Calculations on Rb2NaLiSe2 in No. 72 with r2SCAN+rVV10 yield a volume of 28 Å³/atom.
With DFT (r2SCAN), we obtain for NaLiRhF5 in No. 15 a volume of 12 Å³/atom.
Calculations on SrRhZn4 in Pmma with DFT (r2SCAN) yield a volume of 19 Å³/atom.
Calculations on C13H11CuN3O6 in No. 2 with r2SCAN+rVV10 yield a volume of 9 Å³/atom.
Calculations on Cs2CaGeCl6 in No. 225 with r2SCAN+rVV10 yield a volume of 30 Å³/atom.
With DFT (r2SCAN), we obtain for Ba3Pd2ThO9 in No. 164 a volume of 15 Å³/atom.
With DFT (r2SCAN), we obtain for B19 NbPt a volume of 16 Å³/atom.
Calculations on K3CdB5O10 in No. 14 with DFT (r2SCAN) yield a volume of 13 Å³/atom. Experimentally, it has a volume of 13.75 Å³/atom (296 K, diffraction).
With DFT (r2SCAN), we obtain for Ba4Sn2O in No. 11 a volume of 39 Å³/atom.
Calculations on AuZn2 in No. 63 with DFT (r2SCAN) yield a volume of 15 Å³/atom.
With DFT (r2SCAN), we obtain for kagome iron monostannide a volume of 18 Å³/atom. Measurements on it find a volume of 18.15 Å³/atom (diffraction).
Calculations on La2MgIr2 in Immm with DFT (r2SCAN) yield a volume of 23 Å³/atom.
Calculations on ScRh3 in No. 139 with DFT (r2SCAN) yield a volume of 15 Å³/atom. In experiments on ScRh3 (Pm-3m), the volume is 14.93 Å³/atom (diffraction).
Calculations on YAc(CN2)3 in No. 146 with DFT (r2SCAN) yield a volume of 18 Å³/atom.
Calculations on Rb2MgCdF6 in No. 225 with DFT (r2SCAN) yield a volume of 15 Å³/atom.
Calculations on Ba2RhIn in No. 38 with DFT (r2SCAN) yield a volume of 36 Å³/atom.
Calculations on Rh2CoGa in No. 123 with DFT (r2SCAN) yield a volume of 13 Å³/atom.
Calculations on NiPd14In in No. 38 with DFT (r2SCAN) yield a volume of 15 Å³/atom.
With r2SCAN+U, we obtain for AgCu2MgO2(SeO4)2 in No. 1 a volume of 13 Å³/atom.
Calculations on LaIrSi3 in I4mm with DFT (r2SCAN) yield a volume of 18 Å³/atom. As measured, it has a volume of 18.04 Å³/atom (diffraction).
Calculations on K2Ti2O3Se2 in No. 12 with DFT (r2SCAN) yield a volume of 20 Å³/atom.
With DFT (r2SCAN), we obtain for Zr2Ni4AlSb in P-3m1 a volume of 15 Å³/atom.
Calculations on K6TeCl4 in No. 63 with r2SCAN+rVV10 yield a volume of 34 Å³/atom.
Calculations on Rb3KPd2As2 in No. 6 with r2SCAN+rVV10 yield a volume of 29 Å³/atom.
Calculations on La5Ru3Al2 in No. 199 with DFT (r2SCAN) yield a volume of 25 Å³/atom.
Calculations on Ni14RuIr in Amm2 with DFT (r2SCAN) yield a volume of 11 Å³/atom.
With r2SCAN+rVV10, we obtain for Hg2SICl in No. 12 a volume of 30 Å³/atom.
With DFT (r2SCAN), we obtain for RhPt9Cu2 in P4/mmm a volume of 15 Å³/atom.
With DFT (r2SCAN), we obtain for Sc4ZrNi2Bi in No. 140 a volume of 21 Å³/atom.
With r2SCAN+rVV10, we obtain for MnInSn2Se5 in No. 36 a volume of 26 Å³/atom.
Calculations on KPdPS4 in No. 136 with r2SCAN+rVV10 yield a volume of 27 Å³/atom.
With DFT (r2SCAN), we obtain for La7ScAl8O24 in Pm-3m a volume of 11 Å³/atom.